PBE+D3(BJ) gives ordered MoS1.25Se0.75 (space group No. 156) a volume of 18.2 Å³/atom. GGA-PBEsol predicts that strontium aluminum niobate (space group No. 123) (-3% biaxial strain in the (100) plane, other dimensions held) (remark: doubtful) has an electron effective mass m* of 0.39 m_0. PET-MAD-S 1.6 (machine-learned potential) gives Cd3SSe2 (space group Imm2) a formation energy from the elements of -0.78 eV/atom. GGA-PBEsol predicts that Cu2GaAlO4 (space group P-3m1) (+1% uniaxial strain along [11-20], other dimensions held) has a calculated band gap E_g of 1.32 eV. As measured, unstrained CuAl0.5Ga0.5O2 (alloy, R-3m) has a band gap of 2.84 eV (optical absorption). GGA-PBE predicts that Mg6O7Zn (space group No. 12) (+0.5% biaxial strain in the (100) plane) has a calculated band gap E_g of 3.74 eV. GGA-PBEsol gives AlGaIn2O6 (space group No. 8) (+1.12% shear strain between [100] and [010]) a mean nearest-neighbor separation of 1.873 angstrom, a minimum first-shell distance around O of 1.766 angstrom and a distance from O to its farthest first-shell neighbor of 1.870 angstrom. GGA-PBE gives Cu3Ga3Sn2 (space group No. 99) a volume of 18.1 Å³/atom. GGA-PBEsol predicts that AlCNbTi (space group No. 187) (P-6m2 order with 33% unlike pairs) has a volume of 13.9 Å³/atom. r²SCAN+rVV10 predicts that bcc gold has a density of states N(E) averaged over approximately E_F ± 0.2 eV of 0.270 states/eV per atom, a ⟨v_F⟩ of 14.73 10⁵ m/s, an elastic tensor component C11 of 157.1 GPa, an elastic tensor component C12 of 166.9 GPa and an elastic tensor component C44 of 62.10 GPa. DFT-LDA gives AgAlCoTi (space group No. 47) a density of states N(E) averaged over approximately E_F ± 0.2 eV of 0.891 states/eV per atom and a ⟨v_F⟩ of 3.092 10⁵ m/s. GW (G0W0 from PBEsol) gives CaMgOS (space group No. 160) a calculated band gap E_g of 3.78 eV. GGA-PBEsol predicts that molybdenum phosphide (space group No. 225) has a density of states N(E) averaged over approximately E_F ± 0.2 eV of 1.204 states/eV per atom, a ⟨v_F⟩ of 3.832 10⁵ m/s and an energy per atom referenced to the WC-type structure of 693.1 meV/atom. SevenNet-l3i5+D3(BJ) (machine-learned potential) predicts that ilmenite-type zinc metastannate (+1% biaxial strain in the (10-10) plane) has a volume of 11.8 Å³/atom. GGA-PBE gives InGa5Al2P8 (space group Cm) a formation energy from the elements of -0.47 eV/atom. revPBE gives ordered Ta0.5Nb0.5Sb (space group No. 44) a formation energy from the elements of 0.02 eV/atom. GGA-PBE gives O4VW (space group No. 14) (spins ferromagnetic) a volume of 11.0 Å³/atom. PET-MAD-S 1.6+D3(BJ) (machine-learned potential) predicts that SnGeF8 (space group C2/m) has a K_0 of 54 GPa. HSE06@PBE predicts that α-LiAlO2 (space group R-3m) (+1% uniaxial strain along [0001]) has a calculated band gap E_g of 8.28 eV. HSE predicts that zinc silicon nitride (space group No. 160) (-3% biaxial strain in the (10-10) plane) has a calculated band gap E_g of 1.86 eV. GGA-PBEsol predicts that LaWAs3 (space group R-3c) has a formation energy from the elements of -0.36 eV/atom. GGA-PBE gives Ge2Pt6Si (space group No. 189) (-1% uniaxial strain along [1-100]) a density of states N(E) averaged over approximately E_F ± 0.2 eV of 0.223 states/eV per atom, a strain energy E_s of 0.354 meV/atom and a uniaxial normal stress (compression negative) of -0.790 GPa. PET-MAD-S 1.6 (machine-learned potential) gives NbWAl6 (space group P4/mmm) an elastic tensor component C44 of 94.57 GPa, a ν (Hill average) of 0.234, a longitudinal sound speed in the polycrystalline material of 6.492 km/s, a v_t (polycrystal) of 3.826 km/s and a θ_D from the mean sound velocity of 509.0 K. GGA-PBE gives InLiNiZr2 (space group No. 65) (+0.5% biaxial strain in the (001) plane) a lattice parameter a of 10.18 angstrom, a lattice parameter b of 10.48 angstrom, a cell length c of 3.486 angstrom, a D_calc of 6.482 g/cm³, a mean nearest-neighbor separation of 2.641 angstrom and a minimum first-shell distance around Zr of 2.549 angstrom. r²SCAN gives AlGa4InSb6 (space group No. 156) a formation energy from the elements of -0.21 eV/atom.